Simulation summary

| Crystal | Space group | Case | Theory | Remark | Result | experimental value |
|---|---|---|---|---|---|---|
| RbAsF6 | R-3 | -0.8% uniaxial strain along [0001] | DFT (PBE) | - | computed E_g^dir 5.248 eV | - |
| alpha-CsCl | Pm-3m, no. 221 | -0.5% equibiaxial strain in (111) | PW91 | - | energy difference ΔE with respect to the unstrained lattice 0.274 meV/atom; mean biaxial stress (tension positive) -0.111 GPa | - |
| rhombohedral ordered W0.75Mo0.25O3 | R-3, no. 148 | +2% equibiaxial strain in (11-20) | PET-OMAD-S (machine-learned potential) | - | atomic volume 13.9 Å³/atom | - |
| 4H-Cu | P6_3/mmc, no. 194 | - | EAM (force field) | - | atomic volume 11.9 Å³/atom | Cu (Fm-3m): volume = 11.79 Å³/atom (293 K, diffraction) |
| α-quartz SiO2 | - | - | MACE-MPA-0 (machine-learned potential) | - | atomic volume 13.4 Å³/atom | volume = 12.58 Å³/atom (diffraction) |
| cubic CaSrCrBiSe6 | F-43m, no. 216 | - | SevenNet-l3i5 (machine-learned potential) | - | formation energy -0.65 eV atom⁻¹ | - |
| K2Ge2Br3I3 | Cm | - | PET-OMat-S (machine-learned potential) | without LO-TO splitting | highest optical phonon frequency at Γ 214 cm^-1 | - |
| orthorhombic ordered Cd0.5Zn0.5F2 | Cmmm, no. 65 | pressurized to 6 GPa | PET-MAD-S 1.6+D3(BJ) (machine-learned potential) | - | min. optical phonon freq. at Γ (imag. as negative) -81.18 cm^-1 | - |
| trigonal GaAl2As3 | P3m1, no. 156 | +0.5% equibiaxial strain in (0001) | HSE06@PBE | - | computed E_g^dir 1.783 eV | - |
| LiScSTe | Pmm2 | -3% biaxial strain in the (001) plane, other dimensions held | DFT (PBEsol) | - | mean distance to the closest neighbouring atom 2.456 Å; shortest S–X distance (X in the first shell) 2.381 Å; longest S bond length in the first coordination shell 2.423 Å | - |
| h-BN | - | -1% equibiaxial strain in (0001) | rev-vdW-DF2 | - | computed band gap E_g 3.57 eV | unstrained BN (hexagonal (h-BN), P63/mmc): band gap = 5.8 eV (reflection) |
| Bi2In2SeTe5 | - | sheet | DFT (PBEsol) | doubtful | conduction band minimum below the vacuum level 4.62 eV | - |